vdW-DF2 predicts that Li4SrN2 (I41/amd) has an atomic volume of 14.3 Å3/atom. PET-MAD-S 1.6 (machine-learned potential) gives Ba2CaSnSe3S (Pm) an atomic volume of 30.7 Å3/atom. As measured, unstrained ZrC (Fm-3m) has a volume of 12.98 Å³/atom (298 K, diffraction). hybrid DFT (HSE06) gives rock-salt ZrC (Fm-3m) (-1.5% biaxial strain in the (110) plane) an atomic volume of 12.6 Å3/atom. SCAN+rVV10 gives WVS3Se (P3m1) an atomic volume of 18.4 Å3/atom. PET-MAD-S 1.6 (machine-learned potential) gives tetragonal ordered ZnSn$_{0.5}$Ge$_{0.5}$P$_{2}$ (I$\bar{4}$) an atomic volume of 21.3 Å3/atom. DFT (PBEsol) gives trigonal PdAuNiSn$_{2}$ (P3m1) (+1% (10$\bar{1}$0) biaxial strain) an atomic volume of 18.2 Å3/atom. DFT (PBEsol) predicts that CoAu2In2 (P3m1) has an atomic volume of 18.6 Å3/atom. SOGGA predicts that Mg5ZrPd3Zn3 (Imm2) has an atomic volume of 16.6 Å3/atom. hybrid DFT (HSE06) predicts that orthorhombic Pb$_{2}$ZnO$_{3}$ (Immm) has an atomic volume of 15.6 Å3/atom. PET-OMAD-S (machine-learned potential) predicts that orthorhombic AlB$_{2}$N$_{3}$ (Imm2) (uniaxial strain ε = -1.5% along [010]) has an atomic volume of 7.2 Å3/atom. r²SCAN+D3(BJ) gives cubic Cs$_{2}$RbWCl$_{6}$ (Fm$\bar{3}$m) an atomic volume of 32.1 Å3/atom. DFT-LDA predicts that tetragonal TaWRu$_{4}$Rh$_{2}$ (P4/mmm) has an atomic volume of 13.9 Å3/atom. DFT (PBEsol) gives Mg5S4Te (I-4m2) (+1% biaxial strain in the (001) plane) an atomic volume of 24.5 Å3/atom. sX-LDA predicts that ZrSn2S5Se (P3m1) (+0.8% biaxial strain in the (0001) plane) has an atomic volume of 23.0 Å3/atom. DFT (PBEsol) gives rhombohedral ordered Ga$_{0.5}$Al$_{0.5}$P$_{0.25}$Sb$_{0.75}$ (R3m) an atomic volume of 26.7 Å3/atom. MACE-MPA-0 (machine-learned potential) gives ScSbSe (P4/nmm) (+3% uniaxial strain along [001]) an atomic volume of 24.7 Å3/atom. PET-OMat-S (machine-learned potential) gives monoclinic ordered Cu$_{2}$Sn$_{0.5}$Ge$_{0.5}$S$_{3}$ (Cm) (+3% (100) biaxial strain) an atomic volume of 20.4 Å3/atom. r²SCAN+D3(BJ) gives rhombohedral ScAgTe$_{2}$ (R3m) an atomic volume of 28.7 Å3/atom. SevenNet-0 (machine-learned potential) gives tetragonal WMoN (P4/nmm) an atomic volume of 12.4 Å3/atom. rev-vdW-DF2 gives tetragonal ordered Ba$_{0.8}$Ca$_{0.2}$Te (I4/mmm) an atomic volume of 41.4 Å3/atom. MS2 gives Hf2N2S (P-3m1) (at 2 GPa) an atomic volume of 13.8 Å3/atom. vdW-DF-cx predicts that rhombohedral Cr$_{2}$CP$_{2}$ (R$\bar{3}$m) has an atomic volume of 10.9 Å3/atom. PET-OMat-S+D3(BJ) (machine-learned potential) gives Ga4As3P (Amm2) an atomic volume of 23.5 Å3/atom. PET-OMAD-S (machine-learned potential) gives rhombohedral ordered Ga$_{0.4}$Al$_{0.6}$P$_{0.6}$Sb$_{0.4}$ (R3m) an atomic volume of 23.4 Å3/atom. DFT (PBEsol) gives orthorhombic LuSeF (Cmcm) an atomic volume of 20.1 Å3/atom. DFT (PBEsol) gives Lu2ScS4 (Cm) an atomic volume of 20.9 Å3/atom. DFT (PBEsol) predicts that cubic TiPtSi (F$\bar{4}$3m) (at 4 GPa) has an atomic volume of 16.2 Å3/atom. LAK predicts that rhombohedral ZnTlAsSe (R3m) has an atomic volume of 28.3 Å3/atom. DFT (PBEsol) gives monoclinic ordered In$_{0.5}$Ga$_{0.5}$As$_{0.25}$Sb$_{0.5}$P$_{0.25}$ (Pm) an atomic volume of 27.5 Å3/atom. DFT (r2SCAN) predicts that TiTaPtAl5 (Pmm2) has an atomic volume of 15.6 Å3/atom. PET-OMat-S (machine-learned potential) predicts that orthorhombic MoW$_{2}$ (Cmme) has an atomic volume of 16.0 Å3/atom. Experimentally, unstrained AlN (P63mc) has a volume of 10.43 Å³/atom (diffraction). DFT-LDA predicts that AlN (F-43m) (+1% biaxial strain in the (001) plane) has an atomic volume of 10.3 Å3/atom.